Computed values

DFT (PBE) run on TaSbO5 in Pm, #6 (remark: without LO-TO splitting) finished: maximum zone-center phonon frequency (no LO-TO splitting) = 859 cm^-1
GFN1-xTB (tight binding) run on stage-1 LiC6, -1.5% biaxial strain in the (0001) plane (remark: without LO-TO splitting) finished: maximum zone-center phonon frequency (no LO-TO splitting) = 1506 cm^-1 [expt.: unstrained LiC6 (P6/mmm): highest zone-centre phonon 1595 cm⁻¹ (Raman)]